crystal	symmetry	system	experiment	method	remark	result
rock-salt ScSb	Fm3̄m	-	-	r2SCAN+rVV10	-	magnetic moment 0.00 μB/atom
NaSr6O6(O2)	Cm	-	-	DFT (r2SCAN)	the magnetic order is undecided	magnetic moment 0.07 μB/atom
SnSb3S3Br5	P1	-	-	r2SCAN+rVV10	-	formation energy per atom -0.56 eV atom⁻¹
Br1 Cs2 N3	I4/mmm	-	-	r2SCAN+rVV10	-	density ρ 3.90 g/cc; signed distance to the hull of all other phases (positive above) 15 meV/atom; cohesive energy of the solid 3.75 eV atom⁻¹
SrNiO3	Pnma	-	-	hybrid DFT (HSE06)	-	theoretical direct band gap 3.30 eV
Bi2 Te3	Pnma	-	Bi2 Te3 (R-3m): volume 33.95 Å³/atom (diffraction)	optB86b-vdW	-	atomic volume 34.5 Å3/atom
Ba2 Na1 Os6 Si6 Th2(001)	I4/mmm	-	-	DFT (r2SCAN)	-	WF 2.55 eV
Ag4 In2 Mg13 Pb1 Te20(100)	I4̄	-	-	r2SCAN+rVV10	-	VBM depth below vacuum 5.45 eV
Ga2VO4(AsO4)	P3221	-	-	r2SCAN+rVV10	-	electron self-trapping energy 0.79 eV; self-trapped electron level depth 1.71 eV
Gd1 Lu1 O5 Si1	P2₁/c	-	-	DFT (r2SCAN)	the magnetic order is undecided	largest atom-resolved magnetic moment 6.86 μB; saturation magnetisation μ_0M_s 0.00 T; min(E_non-FM) − E_FM -1 meV per magnetic atom
Al6 C9 Sb2 Zr6	R3̄m	-	-	r2SCAN+rVV10	-	formation energy per atom -0.64 eV atom⁻¹
T′-La₂CuO₄	-	-	La2CuO4 (Cmce): density 7.03 g/cm³ (single crystal, annealed in N2)	r2SCAN+U	-	density ρ 6.68 g/cc; signed distance to the hull of all other phases (positive above) -20 meV/atom
Co2 Ga3 Ni1	P3̄m1	-	-	DFT (r2SCAN)	-	largest atom-resolved magnetic moment 0.95 μB; saturation magnetisation μ_0M_s 0.31 T; absolute value of the spin polarization at E_F 17 %; min(E_non-FM) − E_FM 28 meV per magnetic atom
Al9 H1 O26 Te4	Cm	-	-	DFT (r2SCAN)	-	atomic volume 9.2 Å3/atom
CuHgZnAlTe4	I-4	(110) surface	-	r2SCAN+rVV10	-	E_surf 0.44 J/m2
MgTi4C2N3	P3m1	-	-	DFT (r2SCAN)	-	formation energy per atom -1.34 eV atom⁻¹
CaBAsO5	P31	-	-	DD-RSH-CAM with spin-orbit coupling	-	theoretical DD-RSH-CAM E_g(min. direct) − E_g(fundamental) 0.06 eV
Cl1 Hg2 I7 Mo3	P1̄	-	-	r2SCAN+rVV10	-	density ρ 6.15 g/cc; signed distance to the hull of all other phases (positive above) 42 meV/atom; cohesive energy of the solid 2.82 eV atom⁻¹
Be1 N1 Na1(001)	I4₁/acd	-	-	DFT (r2SCAN)	-	E_surf 0.35 J/m2
Ag1 Be1 Na1 S4 Si1	I4̄	-	-	hybrid DFT (HSE06)	-	theoretical direct band gap 3.85 eV
In2 S4 Sn1	Pnma	-	-	r2SCAN+rVV10	-	theoretical electronic band gap 1.12 eV
NaBa4B3N6	Im-3m	(100) surface	-	DFT (r2SCAN)	may be polar	E_surf 1.17 J/m2
As2 Sn1 Sr1	R3̄m	-	-	DFT (r2SCAN)	-	formation energy per atom -0.57 eV atom⁻¹
Ba1 O12 Sr3 Ti4	Im3̄m	-	Ba0.25Sr0.75TiO3 (alloy, Pm-3m): band gap 3.4 eV (film, UV-vis spectrophotometry)	r2SCAN+rVV10	-	theoretical electronic band gap 2.26 eV
2H-NbS₂(0001)	-	-	-	DFT (r2SCAN)	on (0001), next to S	r²SCAN co-adsorption energy of adjacent H₂ fragments 1.15 eV
Ni1 Pd1 Ta1(110)	P4/nmm	spin-paired calculation	-	DFT (r2SCAN)	-	WF 4.73 eV
Nd1 Ni1 Sb2(101)	P4/nmm	-	-	RPBE	-	DFT-RPBE adsorption energy E_ads of H -0.39 eV; energy of adsorption of OH (GGA-RPBE) -1.03 eV; H adsorption energy minus OH adsorption energy (RPBE) 0.64 eV
PbS2	I4/mcm	-	-	DFT (r2SCAN)	-	density ρ 6.30 g/cc; signed distance to the hull of all other phases (positive above) 45 meV/atom; cohesive energy of the solid 3.31 eV atom⁻¹
Ba5IrPtIn	Ima2	-	-	DFT (r2SCAN)	-	G 12 GPa; Young's modulus 31 GPa
Co2ZnGa4Ge	Pm	-	-	rev-vdW-DF2	-	density ρ 7.15 g/cc; signed distance to the hull of all other phases (positive above) 21 meV/atom; N(E_F) 0.29 per eV per atom
Sr9Ag3Ir8O36	R3	-	-	DFT (r2SCAN)	-	atomic volume 15.0 Å3/atom
C1 O5 Y2	C2/c	-	-	G0W0@r2SCAN	-	theoretical E_g^G₀W₀ 7.05 eV